[RPBE] Al3 As1 Ga3 P5 (P3m1), +1% biaxial strain in the (0001) plane: average volume per atom = 22.4 Å^3/atom
[DFT-PBEsol] S4 Se2 W3, ultrathin sheet (remark: doubtful): valence band maximum below the vacuum level = 5.26 eV
[DFT-r2SCAN] ordered Sn0.25Si0.75C (Amm2), +1.6% uniaxial strain along [100], other dimensions held: conduction-band effective mass = 0.29 m_0
[PET-OMat-S (machine-learned potential)] Ba1 Hf4 O12 Pb1 Sr2 (I4/mmm), +1% biaxial strain in the (001) plane: average volume per atom = 14.6 Å^3/atom
[Buckingham (force field)] brookite (titanium dioxide), -1% uniaxial strain along [001]: average volume per atom = 10.5 Å^3/atom; vs experimental value: unstrained TiO2 (Pbca): volume 10.72 Å³/atom (diffraction)
[DFT-r2SCAN] titanium tungsten oxide TiWO5 (Pmma) (remark: doubtful: it includes the strain energy of another functional's geometry): formation energy from the elements = -2.58 eV atom⁻¹
[PET-OMAD-S (machine-learned potential)] O5 P1 W1 (Pnma), -0.5% biaxial strain in the (001) plane: average volume per atom = 14.1 Å^3/atom; vs experimental value: unstrained O5 P1 W1 (Pna21): volume 13.67 Å³/atom (diffraction)
[DFT-PBEsol] magnesium metavanadate (C2/m), -0.8% uniaxial strain along [100] (remark: doubtful): conduction-band effective mass = 2.78 m_0
[DFT-r2SCAN] C11b niobium disilicide (I4/mmm): DOS within ~0.2 eV of E_F = 0.291 states/eV per atom, Fermi-surface average of v_F = 7.176 10⁵ m/s
[DFT-PBEsol] Ge1 Pb1 Si14 (P-42m): average volume per atom = 21.1 Å^3/atom
[DFT-PBEsol] ZrGeO4 (Cmmm), at 6 GPa (remark: without LO-TO splitting): highest optical phonon frequency at Γ = 814 cm-1; vs experimental value: ZrGeO4 (I41/a) at ambient pressure: highest zone-centre phonon 802 cm⁻¹ (powder, Raman spectroscopy)
[PBE+D3] ordered In0.5Ga0.5Sb (P3m1), +1% biaxial strain in the (0001) plane: E(ε) − E(0) = 1.892 meV per atom, average in-plane stress (tensile positive) = 0.943 GPa
[SevenNet-l3i5 (machine-learned potential)] KIn2Cl3 (Immm) (remark: without LO-TO splitting): highest optical phonon frequency at Γ = 117 cm-1
[DFT-PBEsol] cubic barium titanate (Pm-3m), +2.4% biaxial strain in the (001) plane: conduction-band effective mass = 0.60 m_0; vs experimental value: unstrained BaTiO3 (phase not stated): electron mass 10 m_e (smallest effective mass, slightly oxygen-deficient)
[MACE-MPA-0 (machine-learned potential)] Ga2AlNP2 (P3m1), on the lattice of In2AlNP2: bulk modulus B = 48 GPa
[DFT-PBEsol] In3 N1 P1 Sb1 (P3m1): DOS within ~0.2 eV of E_F = 0.195 states/eV per atom